Calculated properties

We ran r²SCAN on orthorhombic RbKSe3 (Cmc2_1, #36) (lattice parameters set to RbKS3 values) and found that its effective mass of electrons is 0.48 m0.
We ran WC on rutile-type RuO2 and found that its cell volume per atom is 10.3 Å³/atom. In experiments on RuO2 (P42/mnm), the volume is 10.45 Å³/atom (diffraction).
When HfTiO4 (P-4m2) is calculated with PBE, the calculated bandgap energy is 2.39 eV. In the lab, HfTiO4 (orthorhombic, Pbcn) shows an optical gap of 3.42 eV (film, as deposited, indirect allowed transition, XPS Hf:Ti 0.48:0.52, optical absorption).
When SrCaO2 (R-3m) is calculated with LDA, the C33 is 206.6 GPa, the C44 is 80.18 GPa, the isotropic Poisson ratio (VRH) is 0.239, the polycrystalline longitudinal elastic wave velocity vl is 6.845 km s⁻¹, the polycrystalline shear wave velocity is 4.007 km s⁻¹ and the elastic Debye temperature θD is 539.7 K.
When orthorhombic IrNiGeSi (Pmc2_1, #26) (+1.2% axial strain in the [001] direction) is calculated with PBEsol, the cell volume per atom is 13.7 Å³/atom.
We ran PBEsol on Ruddlesden-Popper Sr2TiO4 (I4/mmm) (at 5 GPa) (remark: without LO-TO splitting) and found that its highest phonon wavenumber at q = 0 (without LO–TO splitting) is 590 cm⁻¹. In the lab, Sr2TiO4 (I4/mmm) at ambient pressure shows a highest zone-centre phonon of 578 cm⁻¹ (powder, Raman).
When Ba2TiSnO6 (Fm-3m) (+2.4% biaxial strain in the (001) plane) is calculated with r²SCANh, the calculated bandgap energy is 3.94 eV.
When HfZr2Nb2N5 (R3m) (+0.8% biaxial strain in the (0001) plane) is calculated with MACE-MPA-0 (machine-learned potential), the E_strain is 1.541 meV atom⁻¹ and the mean in-plane normal stress in the tension-positive convention is 2.660 GPa.
We ran PW91 on fcc Cu and found that its cell volume per atom is 11.9 Å³/atom. Experiment gives it a volume of 11.58 Å³/atom (diffraction).
When NaCl-type GaP is calculated with PBE (remark: doubtful: it includes the strain energy of another functional's geometry), the energy difference ΔE with respect to the zincblende phase is 369.4 meV atom⁻¹.
We ran PBEsol on GeSiO4 (I41md) and found that its hole effective mass mh* harmonically averaged over directions is 1.254 m0.
We ran PBE on orthorhombic SnGePb14 (Amm2, #38) and found that its cell volume per atom is 42.0 Å³/atom.
When trigonal Cd5HgS5Se (P31m, #157) is calculated with PBEsol, the shear modulus (VRH average) is 16.66 GPa, the aggregate Young's modulus Y (VRH) is 45.69 GPa, the C11 is 82.89 GPa, the C12 is 50.87 GPa and the C13 is 43.38 GPa.
We ran vdW-DF-cx on antiperovskite Sr3PbO (Pm-3m, #221) and found that its shear modulus (VRH average) is 39.53 GPa, its aggregate Young's modulus Y (VRH) is 92.76 GPa, its C11 is 95.88 GPa, its C12 is 23.06 GPa, its C44 is 41.75 GPa and its isotropic Poisson ratio (VRH) is 0.173.
When Ga2AlP3 (Imm2) is calculated with PBEsol, the incompressibility is 86 GPa.
When monoclinic CdHg5S6 (Pm, #6) is calculated with HSE03, the calculated smallest direct gap is 0.402 eV.
When trigonal Mo2V2S5Se3 (P3m1, #156) (-1.6% axial strain in the [1-100] direction) is calculated with PBE+D3(BJ), the cell volume per atom is 17.7 Å³/atom.
When tetragonal RbAgCuBr4 (P4/nmm, #129) is calculated with r²SCAN+D3(BJ) (remark: doubtful: it includes the strain energy of another functional's geometry), the relative energy vs. I-4m2 ordering is 29.37 meV atom⁻¹.
We ran PBE on an ultrathin sheet of Ti3SeS5 (lattice parameters set to Hf3SeS5 values) and found that its calculated bandgap energy is 0.50 eV.
We ran MS2 on rhombohedral AlIn3SbP3 (R3m, #160) and found that its effective mass of electrons is 0.12 m0.
When orthorhombic TiNiGePb (Pmn2_1, #31) is calculated with LDA, the DOS within ~0.2 eV of EF is 0.417 states/eV per atom.
When B-Ta2O5 (C2/c) is calculated with HSE06@PBE, the calculated bandgap energy is 5.01 eV. As measured, Ta2O5 (phase not stated) has a band gap of 4.0 eV (approximate).
We ran PBE on tetragonal YFe2B2 (I4/mmm, #139) (-3% (100) biaxial strain) and found that its cell volume per atom is 11.7 Å³/atom.
When hexagonal Cu2SeTe (P-6m2, #187) (-1.6% axial strain in the [0001] direction) is calculated with PBEsol, the unit-cell parameter a is 4.021 angstrom, the length of lattice vector c is 5.142 angstrom, the D_calc is 7.696 g/cm^3, the average nearest-neighbor distance is 2.576 angstrom, the shortest Te–neighbor distance in the first coordination shell is 2.671 angstrom and the largest Te–ligand distance in the first coordination shell is 2.671 angstrom.
When hexagonal MnFeSi (P6_3/mmc, #194) is calculated with PBEsol, the net magnetization is 0.88 μ_B/atom.
When ThP (Pm-3m) is calculated with PET-OMat-S (machine-learned potential), the cell volume per atom is 22.4 Å³/atom. In the lab, ThP (Fm-3m) shows a volume of 24.80 Å³/atom (diffraction).
We ran PBEsol on hexagonal ScAl3C3 (P6_3/mmc, #194) (+0.75% (0001) biaxial strain) (remark: without LO-TO splitting) and found that its highest phonon wavenumber at q = 0 (without LO–TO splitting) is 785 cm⁻¹.
We ran SevenNet-l3i5 (machine-learned potential) on rhombohedral InAlO2 (R-3m, #166) and found that its cell volume per atom is 12.0 Å³/atom.
We ran PBE on orthorhombic Pb3Zr2HfO9 (Amm2, #38) and found that its effective mass of electrons is 0.35 m0.
We ran PBEsol on Pb3ZrTi2O9 (Pm) (+2.25% biaxial strain in the (001) plane) and found that its perpendicular strain ε⊥ along the (001) normal is -1.621 %.
When monoclinic RuCoSi2 (P2_1, #4) ((001) in-plane biaxial strain of -4.5%, no out-of-plane cell relaxation) is calculated with r²SCAN, the calculated bandgap energy is 0.00 eV.
When rhombohedral Sn4PbGe5 (R3m, #160) is calculated with GFN1-xTB (tight binding), the C44 is 18.00 GPa, the isotropic Poisson ratio (VRH) is 0.353, the polycrystalline longitudinal elastic wave velocity vl is 3.745 km s⁻¹, the polycrystalline shear wave velocity is 1.786 km s⁻¹ and the elastic Debye temperature θD is 194.0 K.